Computed values

* AlB2-type yttrium diboride (space group P6/mmm, No. 191), at 6 GPa: GGA-PBEsol volume 11.4 Å3/atom [measured: YB2 (P6/mmm) at ambient pressure: volume = 11.98 Å³/atom (diffraction)]
* Ba2SrHg3 (space group P-3m1): GGA-PBEsol volume 32.8 Å3/atom
* zircon-type scandium phosphate: PET-OMAD-S (machine-learned potential) volume 10.5 Å3/atom [measured: volume = 10.50 Å³/atom (diffraction)]
* damiaoite (PtIn2): DFT-LDA volume 21.2 Å3/atom [measured: volume = 21.48 Å³/atom (diffraction)]
* CdPbS2 (space group P-4m2): PET-MAD-S 1.6 (machine-learned potential) volume 30.1 Å3/atom
* hexagonal magnesium diboride: r²SCAN volume 9.5 Å3/atom [measured: volume = 9.68 Å³/atom (diffraction)]
* gallium indium phosphide (GaIn2P3) (space group P3m1, No. 156): PET-OMAD-S (machine-learned potential) volume 23.6 Å3/atom
* alpha-Ti (space group P63/mmc), +0.8% biaxial strain in the (0001) plane: MEAM (force field) volume 17.8 Å3/atom [measured: unstrained Ti (P63/mmc): volume = 17.66 Å³/atom (diffraction)]
* Na3Li3Sb2 (space group P-6m2): GGA-PBEsol volume 24.4 Å3/atom
* Sr3Ca (space group Pm-3m): GGA-PBEsol volume 48.9 Å3/atom
* calcium fluoride (CaF2) (space group Fm-3m, No. 225), ε_biax = -0.5% in the (001) plane: GGA-PBEsol volume 13.2 Å3/atom [measured: unstrained CaF2 (Fm-3m): volume = 13.59 Å³/atom (298 K, diffraction)]
* Ru2Al3 (space group I4/mmm): MACE-MPA-0 (machine-learned potential) volume 13.8 Å3/atom
* ordered Cd0.5Zn0.5Se (space group P-4m2, No. 115): DFT-LDA volume 24.2 Å3/atom
* C2 Si1 W1 (space group P3m1, No. 156): MACE-MPA-0 (machine-learned potential) volume 11.6 Å3/atom
* titanium niobium carbide (TiNbC2) (space group P4/nmm, No. 129), SL with (m, n) = (2, 2): GGA-PBE volume 10.8 Å3/atom
* zinc-blende boron phosphide: GGA-PBEsol volume 11.5 Å3/atom [measured: volume = 11.68 Å³/atom (diffraction)]